- GeSn$_{2}$Se$_{6}$ (No. 12): r²SCAN+D3(BJ) formation enthalpy -0.3 eV per atom
- Ba$_{2}$CN$_{2}$I$_{2}$ (No. 12): vdW-DF-C09 formation enthalpy -1.6 eV per atom
- Sc$_{4}$Pd$_{3}$AuAg$_{4}$ (No. 44): LAK (remark: doubtful: it includes the strain energy of another functional's geometry) formation enthalpy -0.5 eV per atom
- Ta$_{2}$SiC (No. 166): r2SCAN formation enthalpy -0.4 eV per atom
- Ca$_{2}$CoO$_{3}$ (No. 71): r²SCAN+rVV10 formation enthalpy -2.5 eV per atom
- Ba3Sr3S2Se4 (C2): LDA formation enthalpy -2.1 eV per atom
- Li$_{4}$HgN$_{2}$ (No. 166): vdW-DF2 formation enthalpy -0.4 eV per atom
- Ga7As6Sb (R3m): r2SCAN formation enthalpy -0.4 eV per atom
- ZnInGaTe3S (P1): HSE06 formation enthalpy -0.6 eV per atom
- monoclinic AgCNS: r2SCAN (remark: doubtful: it relaxed to a cell whose proportions differ from the given one's by over 8%) formation enthalpy 0.2 eV per atom [lab value: formation enthalpy = 88 kJ/mol (298 K)]
- Ti$_{3}$Mg$_{2}$ (No. 166): LDA (remark: doubtful: it includes the strain energy of another functional's geometry) formation enthalpy 0.3 eV per atom
- LiPbIrH$_{6}$ (No. 216): HSE06 formation enthalpy -0.2 eV per atom